2H-tungsten(IV) selenide (P6_3/mmc) by DFT (LDA) => frequency of the lowest Γ-point optical mode (negative values denote imaginary frequencies) 25.58 cm⁻¹
CaMg2Bi2 (P-3m1) by PBEsol+D3(BJ)-ATM => bulk modulus B 42 GPa; vs expt.: bulk modulus = 37 GPa (synchrotron XRD in a diamond anvil cell)
MgScAgTl (F-43m) by PET-OMat-S (machine-learned potential) => bulk modulus B 61 GPa
Si2GeSn (Pmm2), +1% (001) biaxial strain by DFT-r2SCAN => energy relative to the unstrained structure 1.999 meV/atom, average in-plane stress (σxx + σyy)/2 (tensile > 0) 1.304 GPa
WAs2 (tungsten diarsenide) (I4/mmm) by DFT-PBE => mean atomic volume 18.9 Å³ per atom
Ge2ZrHfO6 (Pmm2) by MACE-MPA-0 (machine-learned potential) (remark: without LO-TO splitting) => highest phonon wavenumber at q = 0 (without LO–TO splitting) 699 cm⁻¹
NiAs-type manganese monoselenide, (0001)-plane biaxial strain: +2%, cell clamped out of plane by PET-OMat-S (machine-learned potential) (remark: without LO-TO splitting) => highest phonon wavenumber at q = 0 (without LO–TO splitting) 193 cm⁻¹
GeSe (germanium(II) selenide), 2D sheet by DFT-PBEsol => hole conductivity effective mass (directional harmonic mean) 0.119 m_0, average in-plane Young's modulus of the sheet 45.82 N/m